The (10-10) surface of Er5Pt3 in P63/mcm was studied in DFT-r2SCAN, where its surface energy equals 1.24 J/m2.
Ba3PbNd8Pd4O20 in Pc was studied in DFT-r2SCAN, where its volume equals 15.1 Å³/atom.
Within DFT-r2SCAN, sodium thallium cadmium fluoride (NaTlCdF6) in No. 107 (element: Na) is found to have a field gradient Vzz at Na of 0.06 10²¹ V/m², an asymmetry η of the gradient at Na of 0.00, a quadrupole coupling of ²³Na of 0.16 MHz and a quadrupole resonance frequency of ²³Na of 0.08 MHz.
Within our DFT code (PBEsol), HfO2: polar orthorhombic HfO2 with 1 La and 1 Zr added, and 2 Hf and 1 O removed, in charge state −2, structure 9c6bd9 is found to have an energy from the start of -0.39 eV.
Within VASP (PBEsol with hybrid band edges), as-grown cubic BN with 10^18.8 cm⁻³ Be doping (growth conditions: 900 °C, anion share 0) is found to have a log10 of the solubility per cm³ of 13.73 and a supersaturation of 1.20 eV.
LiHS in No. 129 was studied in r²SCAN+rVV10, where its density equals 1.38 g/cm³, its energy above competing phases equals 34 meV/atom and its cohesive energy equals 3.18 eV/atom. In experiments on LiHS (P42/mmc), the density is 1.38 g/cm³.
Within VASP (PBEsol with hybrid band edges), hexagonal 4H-SiC with Ga at a doping level of 10^19.4 cm⁻³ (growth conditions: 1200 °C, anion share 1) is found to have a log10 of the holes per cm³ of 14.76, an acceptor level of 0.454 eV and a supersaturation of 1.14 eV.
Within DFT-r2SCAN, magnesium nickel silicide (Mg5Ni2Si4) in No. 12 is found to have an energy of formation of -0.21 eV/atom.
Within our DFT code (PBEsol), the defect of charge −1 in silicon comprising 2 added Na, 1 added H and 1 missing Si (geometry 264102) is found to have an energy from the start of -0.64 eV.
Within DFT-HSE06, As4XeKrO6 in No. 1 is found to have a calculated band gap of 5.57 eV.
GaInAsSb/InAs (cation first, ε = +1% in InAs) was studied in DFT-PBEsol, where its size of the barrier's strain equals 0.876 %.
Within r²SCAN+U, Sr2NiWO6 in I4/m is found to have a largest atomic moment of 1.71 μB, a magnetisation of 0.00 T and a lead of parallel spins over the best other order of -13 meV per magnetic atom. In the lab, it shows an ordered moment of 1.9 μB (tetragonal B-site ordered double perovskite, for Ni, 1.5 K, neutron powder diffraction).